Calculated properties

Hg2Br3I (space group Cm), at 0.5 GPa; HSE06+D3; theoretical band gap 2.89 eV
In7Pb2 (space group P-31m); HSE12s+SOC; theoretical band gap 0.00 eV
SnGeSi (space group C2/m); vdW-DF-cx (remark: doubtful: the gap is so narrow that the bands may be crossed or inverted); theoretical band gap 0.02 eV
MgO (space group Fm-3m), +2.25% [111] uniaxial strain, lateral dimensions fixed; DD-RSH-CAM; theoretical band gap 8.15 eV [measured: unstrained MgO (Fm-3m): band gap = 7.8 eV]